La3Ga4 (Immm) by r2SCAN meta-GGA → formation enthalpy -0.74 eV/atom
LaY2Ge4 (114) surface (Immm, no. 71) by r2SCAN meta-GGA → E_surf 0.87 J/m2
ZrNi2Si2 (I4/mmm, no. 139) by r2SCAN meta-GGA → cell volume per atom 13.6 Å³/atom [expt.: volume 13.61 Å³/atom (diffraction)]
HgP2 (P43212, no. 96) by HSE06 hybrid DFT → calculated band gap E_g 1.83 eV